First-principles data

CdFeSb₂S₂ (Pm) by SevenNet-l3i5 (machine-learned potential) → modulus of rigidity (Hill average) 18.77 GPa, Hill-averaged Young's modulus 52.09 GPa, polycrystalline Poisson's ratio ν (Hill average) 0.387, speed of sound (longitudinal, polycrystalline) 4.037 km/s, transverse acoustic velocity vT in polycrystalline form 1.731 km/s, Debye temperature from elastic constants 211.0 K
BiSbTe₃ (R3m), P = 2 GPa by DFT-PBEsol (remark: doubtful: the k-mesh, or the interpolation on it, may be too coarse) → DOS near EF (about ±0.2 eV) 0.451 states/eV per atom
Bi₂FeSe₄, 2D slab, biaxially strained in plane by +6% by revPBE → DOS near EF (about ±0.2 eV) 0.572 states/eV per atom, spin polarization around the Fermi energy -86.35 %, highest spin magnetic moment among all atomic sites 3.325 μB
ZrSi₄C₃Ge₂ (R3m), P = 3 GPa by DFT-PBEsol → ΔV/V -2.213 %
MoHfN₂ (P6̄m2) by revPBE (remark: doubtful) → average Fermi velocity 2.734 10⁵ m/s
4H-germanium by DFT-PBEsol → lattice parameter a 4.005 Å, c-axis length 13.12 Å, crystal density 5.296 g/cc, average distance from each atom to its closest neighbor 2.450 Å [observed: a = 3.99, c = 13.107 Å (4-layer polytype, powder X-ray diffraction refinement); Ge (cubic, Fd-3m): density 5.323 g/cm³ (298 K)]
Li₃CsO₂ (P3̄m1) by GLLB-SC (remark: doubtful) → directionally averaged hole effective mass (harmonic mean) 6.090 m_e
Ba2TiSnO6 (P4/mmm), at 5 GPa by DFT-PBEsol → lattice parameter a 4.023 Å, c-axis length 8.006 Å, crystal density 6.886 g/cc, average distance from each atom to its closest neighbor 2.142 Å, shortest Ti nearest-neighbour distance 1.923 Å, distance from Ti to its farthest first-shell neighbor 2.011 Å
zirconium monotelluride (F4̄3m) by optB86b-vdW → formation enthalpy -0.02 eV/atom
Al₆CuPt₂NiCo₂ (Pmm2), uniaxial strain ∥ [001]: +0.8% by DFT-PBEsol → lattice parameter a 3.089 Å, unit-cell parameter b 4.057 Å, c-axis length 12.23 Å, crystal density 8.583 g/cc, average distance from each atom to its closest neighbor 2.507 Å, shortest Co nearest-neighbour distance 2.451 Å
InScY₂N₄ (I4/mmm) by PBE0 → calculated electronic band gap 2.03 eV
WSi2 (Fm-3m) by PET-OMat-S (machine-learned potential) → volume per atom 17.1 Å³ per atom [observed: WSi2 (I4/mmm): volume 13.48 Å³/atom (diffraction)]
L12 Au₃Li, at the lattice parameters of NiAu₃ by RPBE → speed of sound (longitudinal, polycrystalline) 3.144 km/s, transverse acoustic velocity vT in polycrystalline form 1.356 km/s, Debye temperature from elastic constants 177.7 K
IrWO₄ (Pmmm), under uniaxial strain of +1% in the [100] direction, other dimensions fixed by DFT-PBE → DOS near EF (about ±0.4 eV) 0.486 states/eV per atom
Sn₃ZrS₈, 2D slab, biaxially strained in plane by +2.4% by DFT (LDA) → electron effective mass m* 0.41 m_e
B2 ZnTi by SevenNet-l3i5 (machine-learned potential) (remark: without LO-TO splitting) → highest-frequency Γ mode without LO–TO splitting 223 cm⁻¹
lithium ditungstate (P1̄), +1% (001) biaxial strain by DFT-r2SCAN → distance from O to its farthest first-shell neighbor 2.167 Å, lattice strain Δd/d0 of the (001) planes -0.785 %
In₂PAs (Pm), +1% (001) biaxial strain by SevenNet-l3i5 (machine-learned potential) → volume per atom 28.4 Å³ per atom
D8m pentamolybdenum trisilicide, -0.5% (001) biaxial strain by DFT-PBE → volume per atom 14.3 Å³ per atom [observed: unstrained Mo5Si3 (I4/mcm): volume 14.17 Å³/atom (diffraction)]
ScTiLa₂O₆ (P4/mmm) by PET-OMat-S (machine-learned potential) → volume per atom 13.0 Å³ per atom
InGa₅As₆ (Pmm2) by revPBE+D3 (remark: doubtful: it includes the strain energy of another functional's geometry) → formation enthalpy -0.35 eV/atom
VTiO₄ (I4̄m2), relaxed from the Imm2 structure by vdW-DF-C09 → net spin moment 0.15 μB per atom
Nb2TaRe (P2/m) by DFT-PBEsol (remark: without LO-TO splitting) → highest-frequency Γ mode without LO–TO splitting 265 cm⁻¹
hafnium(IV) silicate (R3̄m) by HSE06@PBE → calculated electronic band gap 6.36 eV [observed: HfSiO4 (amorphous): band gap 6.0 eV]
carborundum (P6₃/mmc) by rev-vdW-DF2 (remark: without LO-TO splitting) → highest-frequency Γ mode without LO–TO splitting 996 cm⁻¹ [observed: SiC (3-layer polytype, F-43m): highest zone-centre phonon 795 cm⁻¹ (Raman)]
Ge4S3SeTe4 (P3m1) by rev-vdW-DF2 → volume per atom 24.2 Å³ per atom
AlGaB₂N₄ (P3m1), P = 8 GPa by rev-vdW-DF2 → crystal density 4.630 g/cc, average distance from each atom to its closest neighbor 1.715 Å, shortest N nearest-neighbour distance 1.513 Å, distance from N to its farthest first-shell neighbor 1.873 Å, ΔV/V -25.92 %
fcc nickel, +1.6% (111) biaxial strain by DFT-PBEsol → DOS near EF (about ±0.2 eV) 1.777 states/eV per atom, average Fermi velocity 2.725 10⁵ m/s, spin polarization around the Fermi energy -79.59 %, highest spin magnetic moment among all atomic sites 0.635 μB [observed: unstrained Ni (Fm-3m): ordered moment 0.62 μB (for Ni, neutron scattering)]
Al₄GaInN₆ (Cm), uniaxial strain ∥ [100]: -1.5% by PET-MAD-S 1.6 (machine-learned potential) → strain energy 2.285 meV/atom, uniaxial tensile stress (negative in compression) -4.257 GPa
Zr₂PbSrO₆ (Pmm2), uniaxial strain ∥ [010]: +0.5% by SevenNet-l3i5 (machine-learned potential) → volume per atom 15.1 Å³ per atom
chromium diphosphide (P6/mmm) by PET-OMat-S (machine-learned potential) (remark: not the ground state; without LO-TO splitting) → highest-frequency Γ mode without LO–TO splitting 147 cm⁻¹
PtHfS₄, 2D slab, biaxially strained in plane by +1.5% by PET-MAD-S 1.6 (machine-learned potential) → strain energy 3.887 meV/atom, average in-plane stress (tensile positive) 1.121 N/m